{"formula": "chromic bromide", "case": "atomically thin sheet", "xc": "r2SCAN meta-GGA", "remark": "doubtful: it includes the strain energy of another functional's geometry", "heat of formation [eV per atom]": -1.20}
{"formula": "indium gallium aluminum oxide In₂GaAlO₆", "sg": "No. 187", "case": "Al_In⁰ center, periodic cell with 30 atoms", "xc": "HSE06@PBE", "calculated largest spacing between adjacent energy levels near the Fermi level [eV]": 3.372, "calculated occupied-unoccupied gap [eV]": 3.372}
{"formula": "ruthenia(001)", "sg": "No. 136", "case": "20.1 Å thick layer", "xc": "DFT (PBE)", "N(E) within ~0.2 eV of EF [states/eV per atom]": 0.516}
{"formula": "Zn₂Mg₂SiGeO₈", "sg": "No. 8", "xc": "DFT (PBE)", "remark": "doubtful", "directional harmonic mean hole mass ⟨1/mh*⟩⁻¹ [mₑ]": 3.210}
{"formula": "hafnium titanium carbide Hf₂TiC₃", "sg": "No. 71", "xc": "SevenNet-0 (machine-learned potential)", "cell volume per atom [Å³/atom]": 11.9}
{"formula": "lithium beryllium arsenide LiBeAs", "case": "film, in (100) orientation,, thickness: approx. 9 Å, indexing: ordered cell, substitution: Ag for outermost Li", "xc": "HSE06@PBE", "electron affinity (EA) [eV]": 3.79}
{"formula": "HfSi₂C₃(110)", "sg": "No. 36", "case": "5.0 Å thick layer", "xc": "HSEsol", "calculated energy gap [eV]": 1.79}
{"formula": "Hg2ZnSTe2", "sg": "Imm2", "case": "neutral Zn vacancy, 30-atom cell, from the pure elements", "xc": "DFT-LDA", "remark": "doubtful", "E_form [eV]": 1.96}
{"formula": "C15 V₂Zr", "case": "Nb_Zr center, 1/8 substitution", "xc": "DFT (PBEsol)", "N(E) within ~0.4 eV of EF [states/eV per atom]": 1.721}
{"formula": "3R-niobium(IV) sulfide", "case": "atomically thin sheet, 1 layer thick", "xc": "DFT-LDA", "vacuum work function [eV]": 6.28}
{"formula": "Li-In-Ga compound Li₃InGa", "sg": "No. 160", "xc": "DFT (PBEsol)", "heat of formation [eV per atom]": -0.32}
{"formula": "wurtzite CdSe", "sg": "P63mc", "case": "I substituting for Se, 25% I", "xc": "DFT (PBE)", "unit-cell edge length a [angstrom]": 4.436, "unit-cell edge length c [angstrom]": 7.766, "average distance from the dopant site to its 4 nearest neighbors [angstrom]": 3.123, "per-atom volume change ΔV/V0 [%]": 10.88}
{"formula": "GeSi₂N₄", "sg": "No. 6", "case": "V_Ge⁰ center (site 1 of 2), periodic cell with 28 atoms", "xc": "mBJ", "remark": "doubtful", "total magnetization of the cell [Bohr magnetons]": 4}
{"formula": "tantalum tungsten sulfide Ta₂WS₆", "case": "atomically thin sheet", "xc": "r2SCAN meta-GGA", "N(E) within ~0.4 eV of EF [states/eV per atom]": 0.478}
{"formula": "copper(111)", "sg": "No. 225", "case": "8.3 Å thick layer", "xc": "RPBE", "vacuum work function [eV]": 4.45, "experimental value": "work function 4.94 eV (fcc, single crystal, (111) face, photoemission)"}
{"formula": "calcite calcium carbonate", "sg": "No. 167", "xc": "DFT (PBEsol)", "static εr": 8.7, "experimental value": "static permittivity 8 (calcite, 300 K)"}
{"formula": "Pt-Cu-Al compound PtCuAl₄", "sg": "No. 97", "xc": "DFT (PBE)", "unit-cell edge length a [angstrom]": 6.135, "unit-cell edge length c [angstrom]": 5.020, "density ρ [g/cm³]": 6.442, "average nearest-neighbour interatomic distance [angstrom]": 2.594, "shortest interatomic distance [angstrom]": 2.510}
{"formula": "anti-CdCl2-type yttrium hypocarbide(112̄0)", "case": "9.0 Å thick layer", "xc": "r2SCAN meta-GGA", "vacuum work function [eV]": 2.79, "experimental value": "Y2C (R-3m): work function 2.9 eV (polycrystal, photoelectron spectroscopy)"}
{"formula": "lithium tantalum niobium oxide Li₂TaNbO₆", "sg": "No. 146", "xc": "DFT (PBE)", "cell volume per atom [Å³/atom]": 10.8}
{"formula": "Zr₃C₂N", "sg": "No. 162", "xc": "DFT (PBEsol)", "N(E) within ~0.4 eV of EF [states/eV per atom]": 0.324}
{"formula": "calcium magnesium oxide CaMg₄O₅", "sg": "No. 166", "xc": "DFT (PBEsol)", "single-crystal elastic constant C13 [GPa]": 66.85, "single-crystal elastic constant C33 [GPa]": 322.7, "single-crystal elastic constant C44 [GPa]": 105.6}
{"formula": "magnesium calcium zinc chloride Mg₄CaZnCl₁₂", "case": "atomically thin sheet", "xc": "DFT (PBEsol)", "IP [eV]": 8.03}
{"formula": "TaN", "sg": "P-6m2", "case": "Hf substituting for Ta, under -2.4% of biaxial strain in the (0001) plane, 25% Hf", "xc": "DFT (PBEsol)", "N(E) within ~0.4 eV of EF [states/eV per atom]": 0.323}
{"formula": "zinc cadmium sulfide Zn₃CdS₄", "sg": "No. 215", "xc": "DFT (PBE)", "compression modulus [GPa]": 65}